r2SCAN predicts that monoclinic ordered MgSnP$_{1.5}$As$_{0.5}$ (C2) ((001) in-plane biaxial strain of +2.25%, no out-of-plane cell relaxation) has a wavenumber of the lowest-lying optical phonon at the Brillouin zone centre (negative if imaginary) of 87.18 cm-1.
rev-vdW-DF2 predicts that Cs4Sn4BrCl11 (Pm) (remark: doubtful: the cell and its end members may not have kept one structure) has an E$_{mix}$ (ref. CsSnBr$_{3}$ and CsSnCl$_{3}$, both Pnma) of 0.386 meV per atom.
TM gives cubic Fe$_{7}$Mn (Fm$\bar{3}$m) a mean atomic volume of 11.9 Å³/atom.
r2SCAN gives rhombohedral AlBP$_{2}$ (R3m) (at p = 4 GPa) an a-axis length of 3.480 Å, a lattice constant c of 17.68 Å, a volumetric mass density of 2.679 g/cm^3, a mean NN distance of 2.063 Å, a shortest P–neighbor distance in the first coordination shell of 1.956 Å and a longest P–neighbour distance in the first coordination sphere of 2.340 Å.
HSE06+D3 predicts that trigonal TiAsPO$_{6}$F$_{2}$ (P3m1) has a mean atomic volume of 13.6 Å³/atom.
r2SCAN+rVV10 predicts that trigonal ScLi$_{3}$As$_{2}$ (P$\bar{3}$m1) has an electronic density of states near the Fermi level (within about 0.2 eV) of 0.032 states/eV per atom.
PET-MAD-S 1.6 (machine-learned potential) gives rhombohedral ordered Sr$_{1.75}$Ca$_{0.25}$N (R3m) a bulk modulus B$_{0}$ of 28 GPa.
r2SCAN gives tetragonal Pt$_{3}$Hf$_{2}$ (I4/mmm) a ΔH$_{f}$ of -1.18 eV atom⁻¹.
DD-RSH-CAM gives monoclinic Cd$_{5}$MgS$_{6}$ (Cm) ((010) in-plane biaxial strain of -3.6%, no out-of-plane cell relaxation) a calculated minimum direct band gap of 3.188 eV.
r2SCAN predicts that MnCdZnO3 (P-3m1) (on the lattice of MgCdZnO3) has an electronic density of states near the Fermi level (within about 0.4 eV) of 0.223 states/eV per atom, a spin polarization P close to the Fermi level of 97.96 % and a largest single-site spin moment (m$_{max}$) of 4.360 μ_B.
HSE06 predicts that tetragonal PtAgYb$_{2}$Sb$_{2}$ (P$\bar{4}$m2) has a calculated band gap of 0.00 eV.
HSE06 gives orthorhombic InAl$_{2}$Ca$_{2}$ (Immm) a calculated band gap of 0.00 eV.
PET-MAD-S 1.6 (machine-learned potential) gives orthorhombic PtCu$_{2}$Ag (Ama2) a Voigt–Reuss–Hill shear modulus of 43.03 GPa, a Young's modulus (Voigt–Reuss–Hill average) of 117.5 GPa, a ν$_{VRH}$ of 0.365, a longitudinal wave speed c$_{L}$ in a polycrystal of 4.004 km s⁻¹, a v$_{t}$ (polycrystal) of 1.845 km s⁻¹ and a Debye characteristic temperature from elastic data of 256.0 K.
r2SCAN predicts that monoclinic GaCoMn$_{4}$ (C2/m) has an electronic density of states near the Fermi level (within about 0.4 eV) of 1.140 states/eV per atom, a spin polarization P close to the Fermi level of 2.26 % and a largest single-site spin moment (m$_{max}$) of 2.890 μ_B.
r2SCAN+D3(BJ)-ATM gives orthorhombic ordered MgZn$_{0.5}$Cd$_{0.5}$PtO$_{4}$ (Imm2) a ΔH$_{f}$ of -1.59 eV atom⁻¹.
Stillinger-Weber (force field) predicts that Hg2ZnSe3 (P3m1) has a wavenumber of the lowest-lying optical phonon at the Brillouin zone centre (negative if imaginary) of 38.16 cm-1.
HSE06 gives monoclinic Nb$_{2}$O$_{5}$ (C2/m) (remark: doubtful: a label or description may not fit the structure that was computed) a calculated minimum direct band gap of 4.142 eV. Experimentally, Nb2O5 (orthorhombic, Pbam) has a band gap of 3.5 eV.
HSE06 predicts that orthorhombic GaPtYSc (Amm2) has a calculated band gap of 0.00 eV.
PBEsol predicts that tetragonal ordered K$_{2}$S$_{0.5}$Se$_{0.5}$ (P4/mmm) has an elastic constant C$_{33}$ of 33.66 GPa, an elastic constant C$_{44}$ of 8.39 GPa, a ν$_{VRH}$ of 0.285, a longitudinal wave speed c$_{L}$ in a polycrystal of 3.835 km s⁻¹, a v$_{t}$ (polycrystal) of 2.102 km s⁻¹ and a Debye characteristic temperature from elastic data of 213.5 K.
LDA gives tetragonal Al$_{4}$FeMn$_{3}$ (P4/mmm) ((110) in-plane biaxial strain of -1.5%) a magnetic moment per atom of 0.74 Bohr magnetons per atom.
r2SCAN gives tetragonal CuZnYSi$_{2}$ (I$\bar{4}$m2) a ΔH$_{f}$ of -0.51 eV atom⁻¹.
r2SCAN+D3(BJ)-ATM predicts that tetragonal Al$_{7}$La$_{2}$Mg (P$\bar{4}$m2) has a mean atomic volume of 21.5 Å³/atom.
PET-OMat-S+D3(BJ) (machine-learned potential) gives antiperovskite SnCa$_{3}$O (Pm$\bar{3}$m) ((110) in-plane biaxial strain of +0.75%) a mean atomic volume of 22.1 Å³/atom. Experimentally, unstrained SnCa3O (Pm-3m) has a volume of 22.59 Å³/atom (diffraction).
PET-OMAD-S (machine-learned potential) gives MgSnZn2Te4 (I-4) an elastic constant C$_{11}$ of 48.54 GPa, an elastic constant C$_{12}$ of 36.10 GPa, an elastic constant C$_{13}$ of 31.77 GPa, an elastic constant C$_{33}$ of 41.45 GPa and an elastic constant C$_{44}$ of -16.93 GPa.
PBEsol gives 2H-ZnS ([0001], [1$\bar{1}$00] shear strain component = +1.5%) an elastic strain energy of 0.388 meV per atom and a shearing stress of 0.429 GPa.
AK13 gives K2NaLiS2 (P-4m2) a calculated band gap of 6.44 eV.
PBEsol gives monoclinic YInSc$_{2}$N$_{4}$ (P2/m) a Debye characteristic temperature from elastic data of 658.3 K.
r2SCAN predicts that rhombohedral La$_{2}$AsTe (R$\bar{3}$m) ((11$\bar{2}$0) in-plane biaxial strain of -1%) has a lattice constant c of 22.17 Å, a volumetric mass density of 6.319 g/cm^3, a mean NN distance of 3.089 Å, a shortest As–neighbor distance in the first coordination shell of 3.032 Å, a longest As–neighbour distance in the first coordination sphere of 3.059 Å and a strain along the (11$\bar{2}$0) plane normal of 0.772 %.
LAK gives orthorhombic Sn$_{3}$SrTe$_{3}$Se (Amm2) an electron effective mass m* of 0.12 m_e.
HSE06 predicts that cubic TaAu$_{3}$Se$_{4}$ (P$\bar{4}$3m) (remark: without LO-TO splitting) has an ω$_{max}$(Γ) of 245 cm-1.
MS-B86bl predicts that hexagonal CdSe (+0.75% uniaxial deformation along [11$\bar{2}$0]) has a mean atomic volume of 29.6 Å³/atom. As measured, unstrained CdSe (P63mc) has a volume of 28.05 Å³/atom (diffraction).
MGGAC predicts that tetragonal Hg$_{4}$BeSe$_{5}$ (I$\bar{4}$) has a reciprocal of the direction-averaged inverse hole effective mass of 0.242 m_e.